According to PW91, Au5Bi intermetallic in R32, No. 155 has a formation energy of 0.1 eV/atom. At the PBE level, KLaTi2O6 in Amm2 (+1% uniaxial strain along [001]) (remark: without LO-TO splitting) shows a highest zone-center phonon frequency of 711 cm-1. At the PBEsol level, hafnium tin nitride (Hf3Sn3N8) in R-3m, No. 166 (+1% biaxial strain in the (11-20) plane) shows a volume of 13 Å³/atom. According to optB88-vdW, hcp Ta in P63/mmc has a volume of 19 Å³/atom. As measured, Ta (P-421m) has a volume of 18.41 Å³/atom (diffraction). At the PBEsol level, BaAlSiH in P3m1, No. 156 (+1% biaxial strain in the (10-10) plane) (remark: without LO-TO splitting) shows a highest zone-center phonon frequency of 1227 cm-1. At the PBE+U level, iron manganese oxide (Fe2Mn2O7) in Fdd2, No. 43 shows a largest spin moment on one atom of 4.130 μB. At the r²SCAN level, In3GaP2As2 in Cm, No. 8 (+1% uniaxial strain along [010], other dimensions held) shows a mean distance to the nearest neighbour of 2.492 Å, a shortest distance from In to its first shell of neighbours of 2.554 Å and a longest distance from In to its first shell of neighbours of 2.649 Å. According to r²SCAN, tungsten tantalum silicide (WTaSi2) in Pmc2_1, No. 26 has a volume of 15 Å³/atom. According to PBE, Ta4Rh3Co9 in P-6m2 has a volume of 13 Å³/atom. According to PET-OMAD-S (machine-learned potential), CdZnSi2O6 in R3, No. 146 (+3% uniaxial strain along [1-100]) has an energy relative to the unstrained cell of 7.405 meV/atom and a uniaxial stress, positive in tension of 8.139 GPa. At the PBEsol+SOC level, ThBi intermetallic in Pm-3m, No. 221 shows a formation energy of -0.6 eV/atom. According to LDA, Hg2Ga2Se3Te in P3m1 (on the lattice of In2Ga2Se3Te) has a density of states within about 0.2 eV of the Fermi level of 0.399 states/eV per atom.